Calculated properties

Y9Sc2InN12 in C2/m, +3% strain applied along the [001] axis by PET-OMat-S (machine-learned potential) -> cell volume per atom 14.3 A^3/atom
Dy2Fe12Al5 in R3m by DFT (PBE) -> cell volume per atom 13.9 A^3/atom
ZnTiMoO6 in Cm by MACE-MPA-0 (machine-learned potential) (remark: without LO-TO splitting) -> maximum zone-center phonon frequency (no LO-TO splitting) 887 cm⁻¹
PtS in P42/mmc by DFT-LDA -> cell volume per atom 17.9 A^3/atom [experimental value: volume 18.36 Å³/atom (diffraction)]
Sn2SiGeO8 in Immm by DFT (PBEsol) -> total-energy difference E − E(ordered Imm2) 1.949 meV/atom
Ta2NbCN2 in P3m1 by DFT (PBE) -> D(E) averaged from about 0.2 eV below to about 0.2 eV above EF 0.397 states/eV per atom
Pb2STe in Pmm2, -1.5% biaxial strain in the (100) plane by MACE-MPA-0 (machine-learned potential) -> cell volume per atom 32.0 A^3/atom
PbHgSeTe in R3m by DFT (r2SCAN) -> frequency of the lowest Γ-point optical mode (negative values denote imaginary frequencies) 32.55 cm⁻¹
Bi2Te2S, sheet, uniaxially strained by +2.4% along a shortest lattice vector by DFT (PBE) -> me* 0.10 m₀
Ca2FeH6 in Fm-3m by MACE-MPA-0 (machine-learned potential) -> B0 70 GPa
HfCl4 in P2/c by PBE+D3(BJ) -> mean bond length between the Hf site and its 6 nearest neighbours 2.478 angstrom
chalcopyrite CuGaSe2 in I-42d, at a pressure of 2 GPa by DFT (PBE) -> change in cell volume -3.077 %
cubic SrTiO3, (110)-plane biaxial strain: -2.4% by DFT (PBEsol) -> mean clamped-ion dielectric constant 6.347 [experimental value: unstrained SrTiO3 (cubic perovskite, Pm-3m): electronic permittivity 5.1 (single crystal, ellipsometry)]
In3Na5O4 in P2 by vdW-DF-cx -> D(E) averaged from about 0.4 eV below to about 0.4 eV above EF 0.126 states/eV per atom
HTT La2CuO4, -1% strain applied along the [001] axis by DFT (r2SCAN) -> D(E) averaged from about 0.2 eV below to about 0.2 eV above EF 0.162 states/eV per atom, total energy per atom referenced to zero strain 0.926 meV/atom, σ (uniaxial, tension positive) -2.076 GPa
Al2NP in P-3m1 by PET-OMat-S (machine-learned potential) (remark: without LO-TO splitting) -> maximum zone-center phonon frequency (no LO-TO splitting) 451 cm⁻¹
TiTa2IrCo8 in Cm, +1% biaxial strain in the (001) plane by PET-OMat-S (machine-learned potential) -> cell volume per atom 12.4 A^3/atom
Cd6S3Se2Te in Cm, -1% strain applied along the [001] axis by HSE06@PBE -> theoretical VBM–CBM gap 1.32 eV
ordered Mg0.2Zn0.8S in R3m, at a pressure of 4 GPa by DFT-LDA -> cell parameter a 3.729 angstrom, cell length c 45.90 angstrom, crystal density 4.022 g/cm³, average nearest-neighbor distance ⟨dNN⟩ 2.273 angstrom, minimum first-shell distance around Mg 2.335 angstrom, distance from Mg to its farthest first-shell neighbor 2.383 angstrom
WRuN in P4/nmm, +1.2% strain applied along the [100] axis by PET-OMat-S (machine-learned potential) -> total energy per atom referenced to zero strain 2.581 meV/atom, σ (uniaxial, tension positive) 5.757 GPa
Ag3Cu3Sn2 in Pm, +0.8% strain applied along the [001] axis by DFT (PBEsol) -> theoretical VBM–CBM gap 0.00 eV
Ba2CoWS6 in Fm-3m, at a pressure of 8 GPa by DFT (PBE) (remark: doubtful) -> D(E) averaged from about 0.2 eV below to about 0.2 eV above EF 0.353 states/eV per atom, spin polarisation near the Fermi level -3.67 %
AlCu in Pm-3m, at 4 GPa by DFT (PBE) -> cell parameter a 2.957 angstrom, crystal density 5.813 g/cm³, average nearest-neighbor distance ⟨dNN⟩ 2.561 angstrom, minimum first-shell distance around Al 2.561 angstrom, distance from Al to its farthest first-shell neighbor 2.561 angstrom, change in cell volume -2.937 % [experimental value: AlCu (η, C2/m) at ambient pressure: density 5.31 g/cm³]
Cd3HgSe2Te2 in Pmm2, (001)-plane biaxial strain: -1% by MACE-MPA-0 (machine-learned potential) -> total energy per atom referenced to zero strain 0.759 meV/atom, avg. in-plane stress (+ = tension) -0.365 GPa
KLaHfPbO6 in F-43m by MACE-MPA-0 (machine-learned potential) -> frequency of the lowest Γ-point optical mode (negative values denote imaginary frequencies) -246.6 cm⁻¹
ordered Hf0.5Zr0.5O2 in Pc, (100)-plane biaxial strain: +0.75% by PET-OMAD-S (machine-learned potential) -> total energy per atom referenced to zero strain 1.528 meV/atom, avg. in-plane stress (+ = tension) 2.823 GPa
CaZn3O4 in Amm2, (010)-plane biaxial strain: -1% by DFT-LDA -> cell volume per atom 12.9 A^3/atom
Cd5Pb3Te8 in Cm, in the Cd5Hg3Te8 lattice by DFT (PBE) -> theoretical VBM–CBM gap 0.78 eV
GeSi3C3Sn in P3m1, -0.8% strain applied along the [11-20] axis by GFN1-xTB (tight binding) -> D(E) averaged from about 0.2 eV below to about 0.2 eV above EF 0.075 states/eV per atom, total energy per atom referenced to zero strain 0.684 meV/atom, σ (uniaxial, tension positive) -1.679 GPa
ZrPtNi2Si4 in Pm, sheared by +1.5% between the [010] and [001] axes by DFT (PBEsol) -> D(E) averaged from about 0.2 eV below to about 0.2 eV above EF 0.396 states/eV per atom, total energy per atom referenced to zero strain 0.629 meV/atom, shearing stress 0.923 GPa
ScHfFe4 in F-43m by PET-OMat-S (machine-learned potential) (remark: without LO-TO splitting) -> maximum zone-center phonon frequency (no LO-TO splitting) 342 cm⁻¹
Nb2SSe3 in P-6m2, +1% biaxial strain in the (0001) plane by DFT (r2SCAN) (remark: doubtful) -> D(E) averaged from about 0.4 eV below to about 0.4 eV above EF 0.695 states/eV per atom